{"compound": "CdHg4S5", "space_group": "R3m", "method": "BLYP", "calculated E_g [eV]": 0.00}
{"compound": "Au5Sn", "space_group": "R32", "system": "-1.5% biaxial strain in the (0001) plane", "method": "DFT-r2SCAN", "calculated E_g [eV]": 0.00, "measured": "unstrained Au5Sn (R32): band gap = 0 eV (a metal, no gap)"}
{"compound": "CuGa6Pt", "space_group": "P-6m2", "method": "DFT-PBE", "calculated E_g [eV]": 0.00}
{"compound": "SrSnCO", "space_group": "P3m1", "method": "HSE06@PBE", "calculated E_g [eV]": 1.27}
{"compound": "Nb2Ta3", "space_group": "I4/mmm", "system": "with the lattice vectors of Nb2W3", "method": "optB88-vdW", "calculated E_g [eV]": 0.00}
{"compound": "Ge3N8Si3", "space_group": "R3", "system": "[0001] axis strained uniaxially by -2.4%", "method": "HSE06@PBE", "calculated E_g [eV]": 4.59}
{"compound": "LaScY2O6", "space_group": "R3", "system": "on the lattice of LaScBi2O6", "method": "DFT-HSE06", "calculated E_g [eV]": 5.38}
{"compound": "In2SbAs", "space_group": "P-4m2", "system": "P-4m2 order with 67% unlike pairs", "method": "PBE0", "calculated E_g [eV]": 0.00, "measured": "InAs0.50Sb0.50 (alloy, zinc blende, F-43m): band gap = 0.11 eV (film, 5 K, magneto-infrared transmission)"}
{"compound": "NiZnZr6", "space_group": "Pm-3", "system": "[111] axis strained uniaxially by +1.6%", "method": "DFT-PBE", "calculated E_g [eV]": 0.00}
{"compound": "Cd2SiO4", "space_group": "I4/mmm", "method": "DFT-PBEsol", "calculated E_g [eV]": 0.27}
{"compound": "Ru3Ir", "space_group": "Imm2", "system": "+0.8% biaxial strain in the (100) plane", "method": "DFT-PBEsol", "calculated E_g [eV]": 0.00}
{"compound": "AsF5", "space_group": "I4/m", "method": "GLLB-SC", "calculated E_g [eV]": 6.56}
{"compound": "Mo2NbO8V", "space_group": "Pmmm", "system": "P = 3 GPa", "method": "DFT-r2SCAN", "remark": "doubtful", "calculated E_g [eV]": 0.00}
{"compound": "PdAl", "space_group": "R-3m", "system": "on the lattice of AuAl", "method": "DFT-r2SCAN", "calculated E_g [eV]": 0.00}
{"compound": "Co3FeMnNi3", "space_group": "R-3m", "system": "-0.8% biaxial strain parallel to (0001)", "method": "DFT-PBEsol", "calculated E_g [eV]": 0.00}
{"compound": "diamond cubic Si", "space_group": "Fd-3m", "method": "SCAN", "calculated E_g [eV]": 0.82, "measured": "band gap = 1.12 eV (cubic, 298 K)"}